Computed values

| Compound | Space group | System | Theory | Volume per atom [A^3/atom] | lab value |
|---|---|---|---|---|---|
| MgSO3·5H2O | P1 | no spin | r2SCAN+rVV10 | 8.2 | - |
| Si | Pmmn | - | r2SCAN meta-GGA | 21.1 | Si (Fd-3m): volume = 20.02 Å³/atom (300 K, diffraction) |
| PrMg3 intermetallic | Fm-3m | - | r2SCAN meta-GGA | 25.6 | volume = 25.48 Å³/atom (diffraction) |
| KCo2Te2 (potassium cobalt telluride) | I4/mmm | - | DFT (PBE) | 24.1 | - |
| PtAl2I2 (platinum aluminum iodide) | P-3m1 | - | r2SCAN+rVV10 | 29.4 | - |
| OsTa3Se2 | P4mm | - | r2SCAN+rVV10 | 18.5 | - |
| Li10Mn8Ni9Ge9 (lithium manganese nickel germanide) | I-4m2 | - | r2SCAN meta-GGA | 12.3 | - |
| AcF3 (actinium fluoride) | P6_3/m | - | r2SCAN meta-GGA | 18.6 | - |
| LiCuNbBr7 (lithium copper niobium bromide) | C2 | - | r2SCAN+rVV10 | 27.0 | - |
| Li2Ni4In2C (lithium nickel indium carbide) | P4/mmm | - | r2SCAN meta-GGA | 13.2 | - |
| CaMgS2 | P2/m | - | r2SCANh | 23.1 | - |
| Rb4Co3FeO8 (rubidium cobalt iron oxide) | P4mm | - | r2SCAN+U | 15.6 | - |
| TlPb2SbTe4 | R3m | - | rev-vdW-DF2 | 34.5 | - |
| KMg2Si2 | I4/mmm | - | DFT (PBE) | 23.6 | - |
| KTh2Te6 (potassium thorium telluride) | Amm2 | - | r2SCAN+rVV10 | 35.6 | - |
| GdAuAl3 intermetallic | P4/mmm | - | r2SCAN meta-GGA | 19.7 | - |